Simulation summary

At the r2SCAN level, TiNb2Mn3 (space group P4/mmm) shows a magnetic moment per atom of 0.07 μB per atom. At the SCAN level, a Hg-for-Ga substitution (next to 3 Pd, 2 Pt and 6 Ti) in Ga2 Pd1 Pt1 Ti2 (space group P6̄m2, #187) (25% Hg substitution) shows a near-Fermi-level density of states (DOS, window half-width ≈ 0.4 eV) of 0.576 states/eV per atom. According to mBEEF, the (010) surface of AgGa2Al3 (space group C2/m) (13.0 Å film) has a near-Fermi-level density of states (DOS, window half-width ≈ 0.2 eV) of 0.341 states/eV per atom. According to HSE06, Hf substituting for Ti (site 2 of 2) in TiTaRu2 (space group Cmmm) (1 in 6) has a near-Fermi-level density of states (DOS, window half-width ≈ 0.4 eV) of 0.660 states/eV per atom. According to PBEsol, a (110) slab of Ga4 Ir5 Ru1 (space group P4/mmm, #123) (film 8.0 angstroms in thickness) has a theoretical energy band gap of 0.00 eV. At the rigid-ion Morse (force field) level, a (100) slab of Mg3 Mn1 O4 (space group I4/mmm, #139) (film 10.6 angstroms in thickness) (remark: not the ground state) shows a surface formation energy of 1.05 J/m^2. At the WC level, a (100) slab of Co1 La4 Te2 (space group I4/mmm, #139) (film 12.1 angstroms in thickness) shows a work function Φ of 2.03 eV. At the PBEsol level, a neutral Nd vacancy in Nd1 Tl3 (space group Pm3̄m, #221) (periodic cell with 32 atoms) shows a near-Fermi-level density of states (DOS, window half-width ≈ 0.4 eV) of 1.801 states/eV per atom, a spin polarization around the Fermi energy of 8.18 %, a total spin moment per cell of 3.349 μB and a highest spin moment of any atom of 3.452 μB. At the HSE06 level, Ra1 S3 Sr2 (space group P3̄m1, #164) shows a formation energy from the elements of -2.24 eV/atom. According to HSE06, a (001) slab of B1 Pt1 V1 (space group Cmcm, #63) (film 7.3 angstroms in thickness) has a theoretical energy band gap of 0.00 eV. According to HSE06, P substituting for O in RbAgO2 (space group C2/c) (1 in 16) has a theoretical widest gap in the density of states around EF of 2.258 eV, a theoretical energy separation between the highest filled and lowest empty states of 2.258 eV, a total spin moment per cell of 1 μB and a highest spin moment of any atom of 0.483 μB. Experiment gives InS (Pnnm) a band gap of 1.9 eV (single crystal, 300 K, optical measurements). At the HISS level, indium monosulfide (space group I4/mcm, #140) shows a theoretical energy band gap of 0.88 eV. At the r2SCAN level, the (10-11) surface of Li6UO6 (space group R-3m) (5.2 Å film) shows a VBM depth below vacuum of 4.92 eV. At the PBEsol level, Rh2CoAl3 (space group P4/mmm) shows a K0 of 205 GPa. At the EAM (force field) level, Co1 Cu2 Zr1 (space group I4/mmm, #139) (remark: doubtful: it relaxed to a cell whose proportions differ from the given one's by over 8%) shows a mean atomic volume of 13.5 Å3/atom. According to SG4, Ge1 In1 Te3 (space group P3̄1m, #162) (remark: doubtful: it includes the strain energy of another functional's geometry) has a formation energy from the elements of -0.15 eV/atom.